1. TaW (R-3m): GGA-PBE volume 17.0 Å³/atom
2. zinc monoxide (ZnO), ε_biax = +1.5% in the (0001) plane: Tersoff (force field) volume 12.0 Å³/atom; vs expt.: unstrained ZnO (P63mc): volume = 11.90 Å³/atom (293 K, diffraction)
3. CoPdGe2Si2 (R-3m): RPBE volume 16.4 Å³/atom
4. MnAl3 (Pm-3m): DFT-LDA volume 13.5 Å³/atom
5. Al (Fm-3m): GGA-PBE volume 16.4 Å³/atom; vs expt.: volume = 16.60 Å³/atom (diffraction)
6. Sn6CuNi5 (P-3m1): SevenNet-l3i5 (machine-learned potential) volume 17.6 Å³/atom
7. SiGe3O8 (Immm), ε_biax = -3% in the (001) plane: rigid-ion Morse (force field) volume 8.8 Å³/atom
8. NbHfN2 (P4/mmm): GGA-PBEsol volume 10.9 Å³/atom